When SrRuO3 in I4/mcm (+1.2% uniaxial strain along [100]) is calculated with DFT (r2SCAN), the mean atomic volume is 12 A^3/atom. In the lab, unstrained SrRuO3 (Pnma) shows a volume of 12.08 Å³/atom (diffraction).
We ran DFT (PBE) on C54 TiSi2 in Fddd (-0.75% uniaxial strain along [100]) and found that its mean atomic volume is 14 A^3/atom. Experiment gives unstrained TiSi2 (Fddd) a volume of 14.14 Å³/atom (diffraction).